Calculations on Br on the S site in orthorhombic Mg$_{3}$ZnS$_{2}$Te$_{2}$ (Cmm2) (substitution level 1/8) with DFT-PBEsol yield a lattice constant a of 8.619 Å, a lattice constant b of 8.541 Å, a lattice constant c of 5.865 Å, a mean distance from the doped site to its 4 nearest neighbours of 2.873 Å and a change in volume per atom of 2.254 %. With DFT-PBEsol, we obtain for rhombohedral Al$_{2}$AsSb (R3m) a lattice constant a of 4.188 Å, a lattice constant c of 20.57 Å, a density of 3.995 g/cm³, a mean distance to the nearest neighbour of 2.518 Å and a shortest distance between two atoms of 2.466 Å. With DFT (LDA), we obtain for hexagonal TaPbSe$_{2}$ (P$\bar{6}$m2) a lattice constant a of 3.396 Å, a lattice constant c of 9.283 Å, a density of 9.783 g/cm³, a mean distance to the nearest neighbour of 2.671 Å and a mean distance from Se to its 3 nearest neighbours of 2.565 Å. Measurements on it find a = 3.44, c = 9.35 Å (diffraction). With DFT-r2SCAN, we obtain for Br on the Te site (site 2 of 5) in monoclinic SnGeSb$_{2}$Te$_{5}$ (Cm) (substitution level 1/20) a lattice constant a of 13.72 Å, a lattice constant b of 6.215 Å, a lattice constant c of 9.738 Å, a mean distance from the doped site to its 4 nearest neighbours of 3.166 Å and a change in volume per atom of 0.381 %.